Simulation summary

trigonal Zn₅MgS₄Se₂ in P3m1 / r²SCAN / electron effective mass 0.19 m_e
rhombohedral Sr₂SbBr in R3̄m / mBEEF (remark: doubtful) / electron effective mass 0.47 m_e
rhombohedral Zn₃Mg₂S₂Te₃ in R3m / r²SCAN / electron effective mass 0.20 m_e
ZnSiS3 in R-3 / LDA (remark: doubtful: it relaxed to a cell whose proportions differ from the given one's by over 8%) / electron effective mass 0.44 m_e
tetragonal In₂S₂Se in I4₁md / HSE06 / electron effective mass 0.28 m_e
rhombohedral ordered In₁.₅Al₀.₅S₃ in R3 / PBEsol+D3 / electron effective mass 0.11 m_e
rhombohedral Y₄Ba₃O₉ in R3̄ / GGA-PBEsol / electron effective mass 0.43 m_e
monoclinic Ga₂In₂AsSb₂P in Pm / HISS / electron effective mass 0.07 m_e
monoclinic SnCd₂O₄ in C2/m / LDA / electron effective mass 0.21 m_e [experiment: SnCd2O4 (alloy, Fd-3m): electron mass = 0.33 m_e (film, conductivity)]
monoclinic SnZnLi₂SeTe₃ in Cm / vdW-DF2 (remark: doubtful: the gap is so narrow that the bands may be inverted) / electron effective mass 0.21 m_e
monoclinic TaMg₄PN₆ in Cm / LAK (remark: doubtful) / electron effective mass 1.24 m_e
MgHgC4N4S4 in I-4 / r²SCAN / electron effective mass 2.03 m_e
monoclinic Ba₂H₂BrCl₃ in Pm / N12 (remark: doubtful) / electron effective mass 0.69 m_e
Mg3Be2CdTe6 in Cm / TPSS / electron effective mass 0.18 m_e
Cs2PbF6 in P-3m1 / r2SCAN+rVV10 / electron effective mass 1.00 m_e
tetragonal CdBeSe₂ in I4̄2d / r2SCAN+D4 / electron effective mass 0.19 m_e
monoclinic TiHfY₂N₂O₄ in C2 / GGA-PBEsol / electron effective mass 0.79 m_e
Co2SbAsO2 in P21 / GGA-PBEsol / electron effective mass 0.98 m_e
Sr4SnS5 in I4/mmm / r²SCAN / electron effective mass 0.19 m_e
monoclinic Sc₃Cd₃As₃Se₂S in Cm / GGA-PBEsol (remark: doubtful: it relaxed to a cell whose proportions differ from the given one's by over 8%) / electron effective mass 0.20 m_e
orthorhombic Sn₂HfGeO₈ in Imm2 / LAK / electron effective mass 0.29 m_e
trigonal ScGeTe₃ in P3̄1m / HSE06+D3(BJ) / electron effective mass 0.42 m_e
rhombohedral RhYF₆ in R3̄ / GGA-PBEsol (remark: doubtful) / electron effective mass 1.43 m_e
cubic AlIrHfSr in F4̄3m / r²SCAN / electron effective mass 0.75 m_e
YZnSbO in P4/nmm / GGA-PBEsol (remark: doubtful: the gap is so narrow that the bands may be inverted) / electron effective mass 0.88 m_e
monoclinic ScSbO₄ in C2/m / GGA-PBEsol / electron effective mass 0.78 m_e
Be2Zn2STe3 in P-4m2 / MS0 / electron effective mass 0.23 m_e
CuAu-ordered GaCuS₂ / LDA / electron effective mass 0.12 m_e [experiment: GaCuS2 (I-42d): electron mass = 0.13 m_e (phase-shift-difference)]
monoclinic ZnHgMgS₃ in Cm / GGA-PBEsol / electron effective mass 0.16 m_e
orthorhombic AlB₂PAs₂ in Imm2 / mBJ / electron effective mass 0.42 m_e
rhombohedral TaScSr₂O₆ in R3̄ / HSE06 / electron effective mass 0.65 m_e
monoclinic NbLuS₄ in C2/c / HLE17 / electron effective mass 0.50 m_e